V3Pt4 (No. 139) by PET-OMAD-S (machine-learned potential) → volume 14.3 A^3/atom
MoRh6Sn (No. 123), (001) in-plane biaxial strain of -1% by PBEsol → volume 14.3 A^3/atom
Zn2SbTi3O8 (No. 166), (10-10) in-plane biaxial strain of +2% by HSE06 → volume 11.6 A^3/atom
Cd4GeTe5 (No. 166) by r2SCAN → volume 27.8 A^3/atom
coesite (silica) (No. 15), (010) in-plane biaxial strain of -1.6% by r2SCAN → volume 11.2 A^3/atom; vs measured: unstrained SiO2 (C2/c): volume 11.39 Å³/atom (diffraction)
Zn2Si2PSb2As (No. 5) by r2SCAN → volume 23.7 A^3/atom
Sn4Ta4TeSe3 (No. 107), (001) in-plane biaxial strain of +2% by rVV10 → volume 25.2 A^3/atom
GdCoPb5 (No. 123), (001) in-plane biaxial strain of -1% by HSE06 → volume 27.2 A^3/atom